trigonal Ag<sub>2</sub>ZrP<sub>2</sub> [P-3m1]
functional: PET-OMat-S (machine-learned potential)
remark: without LO-TO splitting
highest phonon wavenumber at q = 0 (without LO–TO splitting): 274 cm-1

monoclinic WP<sub>4</sub> [C2/m]
functional: DFT (PBEsol)
min. optical phonon freq. at Γ (imag. as negative): 177.8 cm-1

monoclinic ordered AuAlSe<sub>1.5</sub>Te<sub>0.5</sub> [C2], at 2 GPa
functional: DFT (PBEsol)
remark: doubtful: it relaxed to a cell whose proportions differ from the given one's by over 8%
cell volume per atom: 23.0 Å3/atom

cubic Rh<sub>2</sub>ZnAl [Fm-3m], +1% uniaxial strain along [001]
functional: DFT (PBEsol)
remark: without LO-TO splitting
highest phonon wavenumber at q = 0 (without LO–TO splitting): 304 cm-1

monoclinic HgBi<sub>2</sub>F<sub>8</sub> [C2/m]
functional: DFT (PBEsol)
cell volume per atom: 15.4 Å3/atom

trigonal Sn<sub>4</sub>HfS<sub>4</sub>Se<sub>6</sub> [P3m1]
functional: r2SCAN+D3(BJ)
volumetric mass density: 5.602 g cm⁻³
mean NN distance: 2.634 angstrom
a-axis lattice constant: 3.748 angstrom
unit-cell edge length c: 30.59 angstrom
mean Hf-site bond distance (CN = 6): 2.617 angstrom

rhombohedral CoIr<sub>3</sub>Sb<sub>4</sub>TeSe<sub>3</sub> [R3]
functional: HSE06 hybrid DFT
volumetric mass density: 10.28 g cm⁻³
mean NN distance: 2.558 angstrom
a-axis lattice constant: 8.826 angstrom
unit-cell edge length c: 10.69 angstrom
avg. distance from Ir to its 6 NNs: 2.591 angstrom
avg. distance from Co to its 6 NNs: 2.551 angstrom

scheelite-type BaWO<sub>4</sub> [I4<sub>1</sub>/a], at 1.5 GPa
functional: WC
cell volume per atom: 16.2 Å3/atom

rhombohedral LaIn<sub>4</sub>AgS<sub>8</sub> [R3m]
functional: DFT-LDA
remark: doubtful: it includes the strain energy of another functional's geometry
ΔH<sub>f</sub>: -0.83 eV atom⁻¹

orthorhombic ordered Mg<sub>0.2</sub>Cd<sub>0.8</sub>Se<sub>0.2</sub>Te<sub>0.8</sub> [Imm2]
functional: HISS
electron effective mass m*: 0.13 m₀

tetragonal ordered Ga<sub>0.2</sub>Al<sub>0.8</sub>As [I-4m2]
functional: PET-OMAD-S+D3(BJ) (machine-learned potential)
G<sub>VRH</sub>: 36.72 GPa
aggregate Young's modulus Y (VRH): 94.08 GPa
isotropic Poisson ratio (VRH): 0.281
Vickers hardness (empirical model): 5.544 GPa
longitudinal sound velocity v<sub>l</sub> (polycrystalline): 5.404 km/s
aggregate shear-wave velocity V<sub>S</sub>: 2.982 km/s

rhombohedral GdOF
functional: BEEF-vdW
largest local spin magnetic moment μ<sub>spin</sub>: 6.760 Bohr magnetons

Cu [Fm-3m], -1% uniaxial strain along [110]
functional: DFT-LDA
cell volume per atom: 10.8 Å3/atom
measured: unstrained Cu (Fm-3m): volume = 11.81 Å³/atom (diffraction)

tetragonal WPt [P4/nmm]
functional: HSE06 hybrid DFT
C<sub>13</sub>: 209.9 GPa
C<sub>33</sub>: 470.1 GPa
C<sub>44</sub>: 76.16 GPa
isotropic Poisson ratio (VRH): 0.349
longitudinal sound velocity v<sub>l</sub> (polycrystalline): 4.595 km/s
aggregate shear-wave velocity V<sub>S</sub>: 2.211 km/s

orthorhombic KLiO [Cmce]
functional: Hartree-Fock
calculated smallest direct gap: 11.40 eV

rhombohedral ordered Mg<sub>0.4</sub>Hg<sub>0.4</sub>Zn<sub>0.2</sub>Te [R3m]
functional: DFT (PBEsol)
remark: without LO-TO splitting
highest phonon wavenumber at q = 0 (without LO–TO splitting): 269 cm-1

tetragonal RbSrSb [P4/nmm]
functional: DFT (PBEsol)
min. optical phonon freq. at Γ (imag. as negative): 30.23 cm-1

cubic BaO<sub>2</sub> [Pa-3]
functional: DFT (PBEsol)
cell volume per atom: 18.5 Å3/atom
measured: BaO2 (I4/mmm): volume = 16.33 Å³/atom (diffraction)

rhombohedral BeMg<sub>3</sub>S<sub>2</sub>Te<sub>2</sub> [R3m]
functional: PET-OMat-S (machine-learned potential)
remark: without LO-TO splitting
highest phonon wavenumber at q = 0 (without LO–TO splitting): 560 cm-1

cubic WNi<sub>3</sub> [Pm-3n]
functional: PET-OMat-S (machine-learned potential)
ΔH<sub>f</sub>: -0.02 eV atom⁻¹

tetragonal Ba<sub>2</sub>MoZnN [P4/mmm]
functional: r2SCAN meta-GGA
density of states within about 0.2 eV of the Fermi energy: 0.534 states/eV per atom
spin polarization P close to the Fermi level: 1.22 %
largest local spin magnetic moment μ<sub>spin</sub>: 2.003 Bohr magnetons

SrSeF6 [C2/m]
functional: AM05
remark: doubtful
harmonic mean of the directional hole effective masses: 1.402 m₀

hexagonal NaICl<sub>2</sub> [P6<sub>3</sub>/mmc]
functional: r2SCAN+D4
mean high-frequency relative permittivity: 3.102
n<sub>∞</sub> (orientational average): 1.761

rhombohedral VO [R-3m]
functional: DFT (PBEsol)
remark: without LO-TO splitting
highest phonon wavenumber at q = 0 (without LO–TO splitting): 395 cm-1

tetragonal CdYSn<sub>2</sub> [P4/mmm]
functional: DFT (PBEsol)
C<sub>13</sub>: 48.48 GPa
C<sub>33</sub>: 105.7 GPa
C<sub>44</sub>: 27.75 GPa
isotropic Poisson ratio (VRH): 0.332
longitudinal sound velocity v<sub>l</sub> (polycrystalline): 3.627 km/s
aggregate shear-wave velocity V<sub>S</sub>: 1.819 km/s

tetragonal ordered Ga<sub>0.4</sub>Al<sub>0.6</sub>Sb [I-4m2]
functional: vdW-DF3-opt1
cell volume per atom: 29.2 Å3/atom

MgTlF3 [Pm-3m], at 8 GPa
functional: r2SCAN meta-GGA
ε<sub>s</sub>: 12.3

Tl2NbIO6 [R3m]
functional: DFT (PBEsol)
ε<sub>s</sub>: 23.3

tetragonal MoCo<sub>4</sub>Al<sub>3</sub> [P4/mmm]
functional: DFT (PBEsol)
aggregate shear-wave velocity V<sub>S</sub>: 3.780 km/s
Debye characteristic temperature from elastic data: 549.8 K

rhombohedral Y<sub>2</sub>In<sub>2</sub>S [R-3m], +2% biaxial strain in the (0001) plane
functional: HSE12s+SOC
calculated E<sub>gap</sub>: 0.00 eV

LaPdSb [F-43m]
functional: DFT (PBEsol)
calculated E<sub>gap</sub>: 0.39 eV

Be2SnPbPAs3 [P1]
functional: DFT (PBEsol)
ΔH<sub>f</sub>: -0.09 eV atom⁻¹